DFT results

| crystal | symmetry | system | method | remark | result | experiment |
|---|---|---|---|---|---|---|
| HfTaN3 | Pnma | hafnium-site niobium (Nb_Hf) | a hydrogen-like model (on r2SCAN's band mass) | a hydrogen-like estimate | defect's donor level, below the conduction-band bottom 0.03 eV; defect's deepest level, from the nearer band edge 0.03 eV | - |
| Hf3Si2 | P4/mbm | (210) surface plane | GGA-PBEsol | - | surface energy 2.48 J/m2 | - |
| CuCdGaS3 | Cm | - | the study of doping limits (r2SCAN, against HSE06's band edges) | - | n-type doping limit below the conduction-band bottom 0.14 eV; p-type doping limit above the valence-band top -0.07 eV | - |
| Y3SbO6 | R-3 | - | HSEsol | - | volume 14.8 Å³/atom | - |
| LiBa7W8O32 | I-4 | - | r²SCAN | the magnetic order is undecided | largest atomic moment 0.07 μB; magnetisation 0.01 T; size of the spin polarisation at Fermi level 90 %; lead of parallel spins over the best other order 2 meV per magnetic atom | - |
| CeFe2Si2 | I4/mmm | - | r²SCAN | - | largest atomic moment 2.70 μB; magnetisation 0.84 T; size of the spin polarisation at Fermi level 49 %; lead of parallel spins over the best other order 17 meV per magnetic atom | - |
| Rb3(O2)2F | Immm | - | r²SCAN | the magnetic order is undecided | net moment 0.25 μB/atom | - |
| TlAg2GaTe4 | I-4 | - | the study of doping limits (r2SCAN, against HSE06's band edges) | - | n-type doping limit below the conduction-band bottom -0.13 eV; p-type doping limit above the valence-band top -0.09 eV | - |
| Pd3Au2Bi | P4/mmm | - | r²SCAN | - | net moment 0.00 μB/atom | - |
| Pr3Ni6Si2 | Im-3m | (100) surface plane, no spin | r²SCAN | - | surface energy 1.35 J/m2 | - |
| LaPdSb2 | P4/nmm | neutral lanthanum vacancy (V_La) | r²SCAN | - | change of the net moment by a vacancy 0.00 μB | - |
| Pt2Mo-type MoNi2 | - | - | GGA-PBEsol | - | shear modulus 108 GPa; Young's modulus 284 GPa | - |
| LaAg5F8 | I-4m2 | (110) surface plane | r²SCAN | - | ionization energy 6.21 eV | - |
| hexagonal Pd2Ge | P-62m | fluorine interstitial (F_i) | r²SCAN | - | binding energy of one added F atom 0.88 eV; volume that one added F atom takes up 15.9 Å³; change of the cell's net moment with one F atom added 0.00 μB | - |
| LaMg4Sn2 | P4_2/mnm | - | r²SCAN | - | bulk modulus 51 GPa | - |
| Li3PdCu3 | P6_3/m | (10-10) surface plane | RPBE | relaxed again to a volume 8% larger than its try's | adsorption energy of H by RPBE -0.29 eV; adsorption energy of S by RPBE -1.86 eV; adsorption energy of H less that of S by RPBE 1.57 eV | - |
| SrLaIn | P63/mmc | - | r²SCAN | - | energy of formation -0.50 eV/atom | - |
| Sc3S4 | P6_3/m | - | r²SCAN | - | share of the equilibrium shape on {0001} 1 % | - |
| BaLa2ZnS5 | I4/mcm | (101) surface plane | r2SCAN+rVV10 | - | surface energy 0.87 J/m2 | - |
| LaPt | Cmcm | - | r2SCAN+rVV10 | - | volume 24.9 Å³/atom | - |
| HgAu2GeTe3S | Cm | (010) surface plane | r2SCAN+rVV10 | - | surface energy 0.33 J/m2 | - |
| Lu3HgSn6 | Cmmm | - | r2SCAN+rVV10 | - | energy of formation -0.49 eV/atom | - |
| Ti16C5N3 | R-3m | - | r²SCAN | - | mean surface energy of the equilibrium shape 2.069 J/m²; flatness of the equilibrium shape 1; elongation of the equilibrium shape 1.03; formation energy of a 5 nm particle -0.756 eV per atom | - |
| LiCu3W4O16 | P1 | - | r²SCAN | - | volume 11.1 Å³/atom | - |
| CuSn2As3 | Cc | - | r²SCAN | - | energy of formation -0.10 eV/atom | - |
| silver orthovanadate (Ag3VO4) | C2/c | - | r²SCAN | - | volume 14.4 Å³/atom | volume = 14.55 Å³/atom (153 K, diffraction) |
| Gd3AlTa12O36 | Cm | (010) surface plane | r²SCAN | - | surface energy 0.90 J/m2 | - |
| U3Co2Si7 | Cmmm | - | r²SCAN | - | mean energy of a set of vacancies 1.07 eV | - |
| sarcopside-type nickel phosphate | - | - | r2SCAN+U+rVV10 | - | bulk modulus 117 GPa | - |
| CdZn26S27 | F-43m | - | r2SCANh | - | energy of formation -1.02 eV/atom | - |
| MgC20N2F28 | P-1 | - | r2SCAN+rVV10 | - | volume 11.2 Å³/atom | volume = 11.85 Å³/atom (100 K, diffraction) |
| HfGeSe3 | Pnma | - | r2SCAN+rVV10 | - | volume 26.0 Å³/atom | - |